Simulation summary

Experimentally, MnS2 (Pa-3) has a band gap of 2.0 eV (approximate value quoted from Zhou et al.).
Q: What does rev-vdW-DF2+SOC give for MnS2 in P-3m1?
A: The computed band gap is 0.00 eV.